DFT results

With PBEsol, we obtain for CuW in Pmmn, no. 59 an atomic volume of 13.8 Å³ per atom. With r²SCAN, we obtain for SrRuNiSi2 in I-4m2 an atomic volume of 17.5 Å³ per atom. Calculations on Lu4Ba3O9 in R3, no. 146 with r²SCAN yield an atomic volume of 16.1 Å³ per atom. Measurements on it find a volume of 16.24 Å³/atom (diffraction). With r2SCAN+rVV10, we obtain for PdSiS4 in C2/m an atomic volume of 18.6 Å³ per atom. With r²SCAN, we obtain for hafnium nickel tin (HfNiSn) in P63/mmc, no. 194 an atomic volume of 17.4 Å³ per atom. In the lab, HfNiSn (F-43m) shows a volume of 18.76 Å³/atom (diffraction). Calculations on Cu2Sc2STe3 in C2 with HSE06 yield an atomic volume of 23.5 Å³ per atom. With rev-vdW-DF2, we obtain for CdK2GeS4 in I-4, no. 82 an atomic volume of 26.7 Å³ per atom. Calculations on RuCoMn2Y2Ge4 in C222, no. 21 with MACE-MPA-0 (machine-learned potential) yield an atomic volume of 17.1 Å³ per atom. Calculations on orthorhombic MgSiN2 in Pna21 (+1.2% uniaxial strain along [100]) with PBEsol yield an atomic volume of 10.7 Å³ per atom. With Stillinger-Weber (force field), we obtain for Cd3S2Se in P63mc, no. 186 an atomic volume of 25.8 Å³ per atom. With PET-OMAD-S (machine-learned potential), we obtain for Al6Co4NbTa in I4/mmm, no. 139 an atomic volume of 12.9 Å³ per atom. With CHGNet 0.3.0 (machine-learned potential), we obtain for Bi2Sr2O7 in Imma, no. 74 (-0.8% axial strain in the [001] direction) an atomic volume of 15.7 Å³ per atom. Calculations on MoSrF6 in P312, no. 149 ((11-20) plane strained biaxially by +1.6%) with PBEsol yield an atomic volume of 17.0 Å³ per atom. Calculations on Ti3Nb in I4/mmm, no. 139 with LDA yield an atomic volume of 16.2 Å³ per atom. Calculations on TiAs2O6Cl2 in P-3, no. 147 with SevenNet-0+D3(BJ) (machine-learned potential) yield an atomic volume of 20.1 Å³ per atom. With PBEsol, we obtain for Ag2O in Imma an atomic volume of 15.9 Å³ per atom. When Ag2O (Pn-3m) is measured, the volume is 17.50 Å³/atom (diffraction). With PBEsol, we obtain for lithium zinc nitride (LiZnN) in F-43m, no. 216 an atomic volume of 9.5 Å³ per atom. In experiments on it, the volume is 9.67 Å³/atom (diffraction). Calculations on rock-salt barium telluride in Fm-3m, no. 225 ((001) plane strained biaxially by +1.5%) with WC yield an atomic volume of 43.2 Å³ per atom. When unstrained BaTe (Fm-3m) is measured, the volume is 42.62 Å³/atom (diffraction). Calculations on Ir4Tl4AlB in C2/m with PBEsol yield an atomic volume of 17.4 Å³ per atom. With LDA, we obtain for Ti2CuRu in Fm-3m, no. 225 an atomic volume of 13.7 Å³ per atom. With LDA, we obtain for Si5C in Imm2 (at 3 GPa) an atomic volume of 15.6 Å³ per atom. With MACE-MPA-0 (machine-learned potential), we obtain for magnesium selenate (MgSeO4) in I-4, no. 82 an atomic volume of 19.6 Å³ per atom. With PET-OMat-S (machine-learned potential), we obtain for TaLaN2S in P4mm, no. 99 an atomic volume of 18.1 Å³ per atom. Calculations on Nb6TaZn in I4/mmm with r²SCAN yield an atomic volume of 17.7 Å³ per atom. Calculations on VTa2N3 in P63/mmc, no. 194 with HSE06 yield an atomic volume of 9.9 Å³ per atom. Calculations on MoRu5 in P-62m with r²SCAN yield an atomic volume of 13.8 Å³ per atom. Calculations on Ag2CuSr3As3 in R32, no. 155 with r2SCAN+D3(BJ) yield an atomic volume of 23.8 Å³ per atom. With r2SCAN+D3(BJ), we obtain for Te2Se in P63mc, no. 186 (+1% axial strain in the [1-100] direction) an atomic volume of 30.5 Å³ per atom. Calculations on Nb4Hf in C2/m, no. 12 with PBEsol yield an atomic volume of 18.2 Å³ per atom. With WC, we obtain for cesium azide (CsN3) in R-3m, no. 166 an atomic volume of 27.2 Å³ per atom. With SevenNet-0 (machine-learned potential), we obtain for Ta3CdB8 in P6/mmm, no. 191 an atomic volume of 9.5 Å³ per atom. With PBEsol, we obtain for ScLiK2I6 in I4/m, no. 87 an atomic volume of 36.4 Å³ per atom.